Task: estimate the DFT (r2SCAN) result for neutral V_Co in RhCo2 (Fd-3m) (supercell of 24 atoms, under cobalt-rich conditions).
Answer: formation energy 1.2 eV

Q: What does hybrid DFT (HSE06) give for neutral V_Mo (site 3 of 3) in TaW3Mo3N7 (Cm) (vs. pure elements, 42 atoms/cell) (remark: doubtful: it includes the strain energy of another functional's geometry)?
A: The formation energy is -1.8 eV.

Task: estimate the HISS result for F_O (2-fold site) in α-sodium metavanadate (C2/c) (on 1 of 24 sublattice sites).
Answer: calculated maximum gap around the Fermi energy 3.490 eV, calculated occupied-unoccupied gap 3.490 eV, cell spin magnetic moment 1 Bohr magnetons and largest on-site spin moment 0.748 Bohr magnetons
Experimentally, undoped NaVO3 (C2/c) has a band gap of 3.1 eV (powder, 295 K, diffuse reflectance).

Q: What does DFT (r2SCAN) give for the (001) surface of IrCo6Ni5 (Immm) (5.2 Å film)?
A: The γ_surf is 2.5 J m⁻².

Task: estimate the DFT (PBEsol) result for RhAsS(110) surface (P213) (12.2 Å thick film).
Answer: γ_surf 1.7 J m⁻²

Task: estimate the DD-r²SCANH result for neutral V_Si (site 1 of 2) in In2SiO5 (P-1) (calculated in a cell of 32 atoms).
Answer: calculated maximum gap around the Fermi energy 4.749 eV, calculated occupied-unoccupied gap 4.749 eV, cell spin magnetic moment 4 Bohr magnetons and largest on-site spin moment 0.935 Bohr magnetons

Q: What does sX-LDA give for LaAuAsH(11-20) surface (P3m1) (6.5 Å thick film)?
A: The CBM depth below vacuum is 4.0 eV.

Task: estimate the DFT (r2SCAN) result for antifluorite lithium oxide.
Answer: cell parameter a 4.573 Å
Experiment gives Li2O (Fm-3m) a = 4.61 Å (300 K, neutron diffraction).

Task: estimate the DFT (PBEsol) result for neutral H_i in BeCd3S2Te2 (R3m) (vs. pure elements, 32 atoms/cell) (remark: doubtful).
Answer: formation energy 1.6 eV

Q: What does DFT (PBEsol) give for MgTiGa2 (P4/mmm)?
A: The DOS near EF (about ±0.4 eV) is 0.427 states/eV per atom.

Task: estimate the TASK result for Bi substituting for Se (3-fold site) in ScSe5 (Cmcm) (1 in 30) (remark: doubtful).
Answer: DOS near EF (about ±0.4 eV) 0.177 states/eV per atom

Q: What does DFT (r2SCAN) give for Hf4ZrC2N3(100) surface (C2/m) (4.7 Å thick film)?
A: The WF is 4.1 eV.